{"compound": "Cd2ZnS3", "space_group": "P3m1", "method": "GW (G0W0 from LDA)", "calculated band gap [eV]": 2.26}
{"compound": "orthorhombic Pt5NiSi3", "space_group": "Amm2", "method": "DFT-PBEsol", "average volume per atom [A^3/atom]": 13.9}
{"compound": "alpha-BiB3O6", "space_group": "C2", "system": "-2.4% uniaxial strain along [001]", "measured": "unstrained BiB3O6 (C2): refractive index = 1.919 (single crystal, greatest principal value); unstrained BiB3O6 (monoclinic, C2): electronic permittivity = 2.9 (single crystal, along b, 300 K, polarized IR reflectivity)", "method": "DFT-PBEsol", "frequency of the lowest Γ-point optical mode (negative values denote imaginary frequencies) [1/cm]": 129.3, "ε∞ (isotropic average)": 3.558, "mean long-wavelength refractive index": 1.886}
{"compound": "rhombohedral ordered Ga0.6In0.4P", "space_group": "R3m", "method": "DFT (LDA)", "average electron effective mass [m0]": 0.08}
{"compound": "rhombohedral PbHgSe2", "space_group": "R-3m", "system": "at 3 GPa", "method": "LAK", "average volume per atom [A^3/atom]": 27.0}
{"compound": "zinc-blende InSb", "measured": "bulk modulus = 46.2 GPa", "method": "DFT-PBE", "bulk modulus B0 [GPa]": 38}
{"compound": "δ-WN", "space_group": "P-6m2", "system": "+0.5% uniaxial strain along [1-100]", "method": "DFT-PBEsol", "mean density of states in a window of roughly ±0.2 eV centred on EF [states/eV per atom]": 0.495, "mean magnitude of the group velocity on the Fermi surface [10⁵ m/s]": 7.237, "energy relative to the unstrained structure [meV per atom]": 0.410, "uniaxial stress (+ tensile, − compressive) [GPa]": 2.693}
{"compound": "tetragonal Fe5Pt3Ni2", "space_group": "P4/mmm", "system": "+1.5% uniaxial strain along [100]", "method": "PET-OMat-S (machine-learned potential)", "energy relative to the unstrained structure [meV per atom]": 1.495, "uniaxial stress (+ tensile, − compressive) [GPa]": 1.683}
{"compound": "WTi3O8", "space_group": "C2/m", "system": "+2.25% biaxial strain in the (010) plane, other dimensions held", "method": "DFT-PBE", "net magnetization [μB/atom]": 0.10}
{"compound": "tetragonal Sr3Ti2SnO9", "space_group": "P4/mmm", "system": "+2.4% uniaxial strain along [100], other dimensions held", "method": "MACE-MPA-0 (machine-learned potential)", "energy relative to the unstrained structure [meV per atom]": 6.226, "uniaxial stress (+ tensile, − compressive) [GPa]": 6.217}
{"compound": "tetragonal ordered Ba0.5Sr0.5HfO3", "space_group": "P4/mmm", "method": "PBE0@PBE", "calculated band gap [eV]": 6.15}
{"compound": "orthorhombic RuAl2", "space_group": "Pmmn", "method": "DFT-PBE", "average volume per atom [A^3/atom]": 16.8}